Computed values

When Cu substituting for Ru (site 2 of 5) in Ru5Ni3 (space group P3m1) (5% Cu) is calculated with r2SCAN (remark: doubtful), the M_tot per cell is 4.7 Bohr magnetons.
We ran PBEsol on Ti_Zr in Cu₄ZrMg₃ (space group R3̄m) (1/4 substitution) and found that its ΔE_sub is 0.28 eV.
We ran r2SCAN on In₄Sc₄Lu₃YO₂ (space group Amm2) and found that its average Lu nearest-neighbor distance is 2.572 Å.
We ran MS1 on SnGa₄Pd₃La₂ (space group P4̄m2) and found that its electronic density of states near the Fermi level (within about 0.4 eV) is 0.517 states/eV per atom.
We ran PBEsol on O_N in VLaN₂ (space group P3₁) (1/18 substitution) and found that its electronic density of states near the Fermi level (within about 0.4 eV) is 0.638 states/eV per atom.
When Ge substituting for O (site 3 of 3) in BaNb2O6 (space group Pbam) (8.33% Ge) is calculated with TPSSh, the calculated largest energy gap near the Fermi level is 1.075 eV and the calculated energy separation between the highest filled and lowest empty states is 0.000 eV. Experimentally, undoped BaNb2O6 (C2221) has a band gap of 3.77 eV (powder, diffuse reflectance).
We ran PBEsol on Cr_Si (site 1 of 2) in keatite (SiO₂) (1/12 substitution) and found that its ΔE_sub is 4.03 eV.
When Pd₂CoFeP₂ (space group P4̄m2) is calculated with PBEsol, the electronic density of states near the Fermi level (within about 0.4 eV) is 0.610 states/eV per atom, the G_Hill is 70.67 GPa, the E_Hill is 190.8 GPa, the stiffness matrix element C11 is 294.7 GPa, the stiffness matrix element C12 is 155.8 GPa and the stiffness matrix element C13 is 156.7 GPa.
When a neutral H interstitial in Cs2PdH4 (space group P42/mnm) (28-atom cell) is calculated with DD-PBE0, the calculated largest energy gap near the Fermi level is 3.334 eV, the calculated energy separation between the highest filled and lowest empty states is 3.334 eV, the M_tot per cell is 1 Bohr magnetons and the maximum atom-resolved spin moment is 0.364 Bohr magnetons.
We ran r2SCAN+rVV10+SOC on Ag substituting for Cd (site 2 of 2) in MgCd2Te3 (space group Cc) (1 in 12) (remark: doubtful: it includes the strain energy of another functional's geometry) and found that its ΔE_sub is 1.56 eV.
When a nanosheet of Sb₂S₂Te (space group R3m) (layer count 1) is calculated with rVV10 (remark: doubtful), the ionization energy is 5.24 eV.
We ran PET-MAD-S 1.6+D3(BJ) (machine-learned potential) on ordered AlAs₀.₄Sb₀.₆ (space group Cm) and found that its compression modulus is 58 GPa.
We ran HSE06 on Ru substituting for Rh (11-fold site) in ScRh6P4 (space group P-6) (1 in 18) and found that its ΔE_sub is 0.23 eV.
When Co_Ga in Ga₂S₂Te (space group I4₁md) (1/16 substitution) is calculated with r2SCAN, the M_tot per cell is 2 Bohr magnetons and the maximum atom-resolved spin moment is 2.130 Bohr magnetons.
When the CsIF(110) surface (space group I4/mmm) (6.2 Å thick film) is calculated with PBEsol+D3, the surface formation energy is 0.18 J m⁻².
When the BiIrTh(110) surface (space group F4̄3m) (4.8 Å thick film) is calculated with r2SCAN+SOC, the calculated bandgap is 0.38 eV.
We ran r2SCAN+rVV10 on Fe_In in chalcopyrite InCuS₂ (1/8 substitution) and found that its calculated largest energy gap near the Fermi level is 0.271 eV and its calculated energy separation between the highest filled and lowest empty states is 0.271 eV. In the lab, undoped InCuS2 (chalcopyrite, I-42d) shows a band gap of 1.53 eV (single crystal, 300 K, spectroscopic ellipsometry).
When SnPtS2Te2 (space group Imm2) is calculated with r2SCAN, the cell parameter a is 7.666 Å, the unit cell dimension b is 7.842 Å, the length of lattice vector c is 10.66 Å, the density ρ is 6.563 g/cm3, the ⟨dNN⟩ is 2.561 Å and the shortest interatomic distance is 2.463 Å.
We ran r2SCAN+rVV10 on ordered PtSe₁.₂Te₀.₈ (space group P1̄) and found that its electronic density of states near the Fermi level (within about 0.4 eV) is 0.295 states/eV per atom.
We ran optB88-vdW on Bi_S in LiSbS (space group P2₁/m) (1/8 substitution) (remark: doubtful: it includes the strain energy of another functional's geometry) and found that its ΔE_sub is 3.20 eV.
When MoVTa₄ (space group P4/mmm) is calculated with HSE06 (remark: doubtful: it includes the strain energy of another functional's geometry), the formation energy per atom is -0.08 eV atom⁻¹.
We ran r2SCAN on neutral V_Cd in CdRaSbF (space group P4/nmm) (simulation box of 32 atoms) and found that its average outward displacement of the defect's nearest neighbors is -0.091 Å and its max. displacement of host atoms is 0.161 Å.
When ordered ZnS₀.₆₂₅Te₀.₃₇₅ (space group Cm) is calculated with TASK, the calculated largest energy gap near the Fermi level is 2.248 eV and the calculated energy separation between the highest filled and lowest empty states is 2.248 eV.
When Co₂Ir₄MoTa (space group Pm) is calculated with BLYP (remark: doubtful: it includes the strain energy of another functional's geometry), the ΔH_mix relative to TaIr₂Co (Ama2) and MoIr₂Co (Ama2) is -5.954 meV/atom.
We ran r2SCAN on Ba2Au3 (space group R-3m) and found that its cell parameter a is 4.816 Å, its length of lattice vector c is 23.95 Å, its density ρ is 8.963 g/cm3, its ⟨dNN⟩ is 3.142 Å and its shortest interatomic distance is 2.782 Å.
When N_O (site 2 of 2) in LiC₂HO₂ (space group P1̄) (1/16 substitution) is calculated with GW (G₀W₀@r2SCAN), the calculated largest energy gap near the Fermi level is 4.996 eV and the calculated energy separation between the highest filled and lowest empty states is 4.996 eV.
We ran revTPSS on Bi_Se (site 2 of 4) in a sheet of Mo₂WSe₄Te₂ (1/12 substitution) (remark: doubtful) and found that its ionization energy is 5.31 eV.
When Cd₂Ge₂P₃As (space group C2) is calculated with PET-MAD-S 1.6 (machine-learned potential), the compression modulus is 68 GPa.
We ran MACE-MPA-0 (machine-learned potential) on Zn₃Hf₅ (space group P4/mmm) and found that its stiffness matrix element C44 is 88.99 GPa, its VRH Poisson's ratio is 0.327, its speed of sound (longitudinal, polycrystalline) is 3.824 km/s, its transverse acoustic velocity vT in polycrystalline form is 1.939 km/s and its θD from the mean sound velocity is 241.2 K.
When the InKCs₂Cl₆(110) surface (space group Fm3̄m) (11.5 Å thick film) is calculated with PBEsol+D3(BJ), the calculated minimum direct band gap is 3.309 eV.
When PtPd₃Ti₄ (space group Fmm2) is calculated with PET-OMAD-S (machine-learned potential), the ω_max(Γ) of the simulation cell is 262.2 cm⁻¹ and the ΔH_mix relative to TiPt (Pmma) and TiPd (Pmma) is -6.041 meV/atom.
We ran HISS on the AlGa₂B₂P₅(010) surface (space group Cm) (7.1 Å thick film) and found that its ionization energy is 6.19 eV.